- TaNbC2 (Cm), -3% uniaxial strain along [100]: DFT-PBE average volume per atom 11.1 Å3/atom
- ordered WSe0.5Te1.5 (No. 187), P3m1 configuration, 15% heteroatomic pairs: PBE+D3(BJ) average volume per atom 23.1 Å3/atom
- omega-Ti, uniaxially strained by -0.5% along [11-20]: DFT-PBE average volume per atom 17.1 Å3/atom [measured: unstrained Ti (P63/mmc): volume 17.66 Å³/atom (diffraction)]
- Ti5TaC6 (No. 12): GFN1-xTB (tight binding) average volume per atom 9.3 Å3/atom
- NiAs-type MgTe: BLYP average volume per atom 28.4 Å3/atom [measured: MgTe (P63mc): volume 32.42 Å³/atom (diffraction)]
- KNaNiF4 (Fmm2): PET-OMat-S (machine-learned potential) average volume per atom 14.5 Å3/atom
- MnFe2Ni9 (P-3m1), +3% biaxial strain in the (0001) plane: MEAM (force field) average volume per atom 11.7 Å3/atom
- HfSi2Ge3 (No. 8): DFT-r2SCAN average volume per atom 20.7 Å3/atom
- Pt2GeSi (P4/mmm), at 8 GPa: BLYP average volume per atom 16.1 Å3/atom
- Al3AsSb2 (No. 115), uniaxially strained by +2.25% along [001]: DFT-PBE average volume per atom 28.1 Å3/atom
- NaLaHf2O6 (No. 121), biaxially strained by -1% in the (110) plane: SevenNet-0 (machine-learned potential) average volume per atom 13.3 Å3/atom
- HgZnS2 (P3m1), +1% biaxial strain in the (11-20) plane: DFT-PBEsol average volume per atom 22.4 Å3/atom